Simulation summary

HSE gives the (001) face of perovskite NaOsO3 (10.6 Å film) a calculated Eg of 0.00 eV. In experiments on bulk NaOsO3 (Pnma), the band gap is 0.1 eV (extrapolated to 0 K, by optical conductivity).